DFT results

Crystal; Symmetry; Case; Method; Average volume per atom [Å³ per atom]; measured
PtPb3Se2Te2; Pm, no. 6; -; DFT (r2SCAN); 30.7; -
AgBiO2; R-3m; +1.5% biaxial strain in the (0001) plane; DFT (PBE); 19.3; -
NbWO4; Cmmm, no. 65; -; DFT (PBE); 11.6; -
LaBiAl2O6; I-42m, no. 121; pressure: 1.5 GPa; DFT (r2SCAN); 10.7; -
Ta5HfC3Si3; Cm, no. 8; -; DFT (PBEsol); 13.9; -
Zn2GeGa5; P3m1; -; DFT (PBEsol); 19.9; -
cubic SbNa3; -; -; DFT (PBE); 26.7; SbNa3 (P63/mmc): volume = 29.48 Å³/atom (diffraction)
Sc2InN3; P-3m1, no. 164; -2% biaxial strain parallel to (10-10); DFT (r2SCAN); 11.4; -
ZrTaTi2Si4; Cmmm, no. 65; -; DFT (PBEsol); 15.4; -
SnGeSi2O8; Imm2, no. 44; uniaxially strained by +1.5% along [010]; DFT (PBEsol); 9.5; -
SnSiGe2; Pm, no. 6; -; DFT (PBE); 25.7; -
SnGePb6; P-42m, no. 111; -; PET-OMat-S (machine-learned potential); 39.9; -
TaSi5C6; P3m1, no. 156; -0.8% biaxial strain parallel to (11-20); DFT (r2SCAN); 10.8; -
LaHg2; P6/mmm, no. 191; -2% biaxial strain parallel to (0001); DFT (r2SCAN); 26.3; unstrained LaHg2 (P6/mmm): volume = 25.83 Å³/atom (diffraction)
Lu2Pt8GaSb; R3m, no. 160; pressure: 10 GPa; SevenNet-0 (machine-learned potential); 17.4; -
Sb3InO4Se2; Amm2, no. 38; pressure: 16 GPa; PET-OMat-S (machine-learned potential); 14.8; -